LDA gives monoclinic Sc2Mn2Ga2C (C2/m, monoclinic) (at 5 GPa) a volume per atom of 13.3 Å³/atom.

PBEsol gives tetragonal Ta5Mo3 (P4/mmm, tetragonal) (remark: doubtful: it relaxed to a cell whose proportions differ from the given one's by over 8%) a volume per atom of 16.6 Å³/atom.

r²SCAN+D3(BJ) predicts that triclinic C3H5NS2 (P-1, triclinic) (at 6 GPa) has a volume per atom of 8.8 Å³/atom. As measured, C3H5NS2 (P-1) at ambient pressure has a volume of 11.34 Å³/atom (120 K, diffraction).

r²SCAN gives hexagonal CaAs (P63/mmc, hexagonal) (started as NiAs type) a volume per atom of 26.5 Å³/atom. In the lab, CaAs (P-62m) shows a volume of 26.39 Å³/atom (diffraction).

MACE-MPA-0 (machine-learned potential) predicts that tetragonal ordered Mg0.2Cd0.4Zn0.4O (I-4m2, tetragonal) (+1.6% biaxial strain in the (001) plane) has a volume per atom of 14.2 Å³/atom.

BEEF-vdW gives trigonal Hf3S5Te (P3m1, trigonal) (+2.4% biaxial strain in the (0001) plane) a volume per atom of 26.4 Å³/atom.

PET-OMat-S (machine-learned potential) gives monoclinic Mg2AgGaTe3Se (Cc, monoclinic) a volume per atom of 31.4 Å³/atom.

revTPSS predicts that tetragonal MgSc2Fe (P4/mmm, tetragonal) (-2% biaxial strain in the (001) plane) has a volume per atom of 18.6 Å³/atom.